Computed values

compound & space group & case & theory & remark & theoretical band gap [eV] & lab value \\
\hline
CaPdIn5 & P4/mmm & - & r2SCAN & - & 0.00 & - \\
tetradymite-type Bi$_2$TeSe$_2$ & - & - & optB86b-vdW & without spin-orbit coupling & 0.57 & Bi2TeSe2 (alloy, R-3m): band gap = 0.25 eV (ARPES at 10-80 K) \\
magnesium zirconate & #148 & - & DD-r2SCANH with spin-orbit coupling & - & 7.44 & - \\
Ag4HgGe2S7 & Cc & - & HSE06 & - & 1.63 & - \\
CaZrSb (calcium zirconium antimonide) & #129 & - & r2SCAN & - & 0.00 & - \\
CuAlSiSe$_4$ & #82 & - & HSE06 & - & 2.14 & - \\
Y$_8$Si$_7$O$_{25}$(NO$_3$) & #8 & - & r2SCAN0 & - & 4.76 & - \\
Cu$_2$MnTe$_3$ (copper manganese telluride) & #11 & - & r2SCAN & - & 0.00 & - \\
BaAg$_2$SiS$_4$ & #121 & - & HSE06 & - & 2.02 & band gap = 2.32 eV (powder, diffuse reflectance) \\
La3Si2O7Cl3 & P21 & - & DD-r2SCANH with spin-orbit coupling & - & 7.80 & - \\
Mg3HgTe4 & I-42m & - & HSE06 & - & 2.28 & - \\
Mg$_3$Te$_2$Se & #36 & - & DD-r2SCANH with spin-orbit coupling & - & 3.97 & - \\
Ruddlesden-Popper Ba$_2$ZrO$_4$ & - & - & an optimally tuned hybrid with spin-orbit coupling & - & 5.24 & - \\
TlGaTe2 & I4/mcm & - & HSE06 & - & 0.90 & band gap = 0.84 eV (thermal gap from electrical transport) \\
CsCaCo4P4 & P4/mmm & - & r2SCAN & - & 0.00 & - \\
silver plumbite & #15 & - & HSE06 & - & 2.25 & - \\
LaGaSi (lanthanum gallium silicide) & #109 & - & r2SCAN+rVV10 & - & 0.00 & - \\
TaNbO$_5$ (tantalum niobium oxide) & #62 & - & HSE06 & - & 3.98 & - \\
Sr$_{17}$CaCu$_{18}$P$_{18}$ (strontium calcium copper phosphide) & #164 & - & HSE06 & - & 0.58 & - \\
Ba$_4$Sb$_2$O & #107 & - & HSE06 & - & 1.19 & - \\
maricite-type sodium iron phosphate & - & - & r2SCAN+rVV10 & - & 1.16 & - \\
calcium thiogallate & #74 & - & DD-RSH-CAM with spin-orbit coupling & - & 1.01 & CaGa2S4 (orthorhombic, Fddd): band gap = 4.2 eV \\
Zn$_{36}$C (zinc carbide) & #164 & no spin & r2SCAN & - & 0.00 & - \\
Zn$_3$BeSe$_4$ (zinc beryllium selenide) & #215 & - & HSE06 & - & 3.04 & - \\